Formula & Space group & System & Theory & Remark & Calculated band gap E$_g$ [eV] & expt. \\
\hline
PbAlS$_2$F & No. 123 & - & HSE06@PBE & - & 1.00 & - \\
CuAu-ordered InGaP2 & P-4m2 & - & r²SCANh & - & 1.96 & In0.5Ga0.5P (alloy): band gap = 1.99 eV (13 K, direct) \\
MoW$_3$S$_2$Se$_6$ & - & ultrathin sheet & PBE & - & 1.56 & - \\
Mg2PI & R3m & - & GW (G₀W₀@PBE) & - & 2.19 & - \\
MgZnO2 & P3m1 & - & GW (G₀W₀@PBE) & - & 3.38 & Mg0.5Zn0.5O (alloy): band gap = 4.5 eV (film, metastable solid solution) \\
α-silicon nitride & No. 159 & - & GFN1-xTB (tight binding) & - & 4.78 & optical gap = 5.6 eV (powder, diffuse reflectance edge) \\
tetragonal nickel silver nitride (Ni3AgN) & No. 123 & on the lattice of Mn3AgN & HSE03 & - & 0.00 & - \\
GaAl$_2$Sb$_3$ & No. 156 & - & GW (G₀W₀@PBE) & - & 0.90 & - \\
ordered Sc$_{0.25}$Al$_{0.75}$N & No. 156 & P = 16 GPa & PBEsol & - & 2.97 & - \\
CdInGaSe$_4$ & No. 82 & - & HSE06@PBE & - & 1.94 & - \\
germanium(IV) bromide & No. 215 & ε$_{biax}$ = +4.5% in the (001) plane & LDA & - & 2.28 & - \\
WMo2VS8 & Imm2 & -2.4% biaxial strain in the (010) plane & GFN1-xTB (tight binding) & doubtful: it relaxed to a cell whose proportions differ from the given one's by over 8% & 0.00 & - \\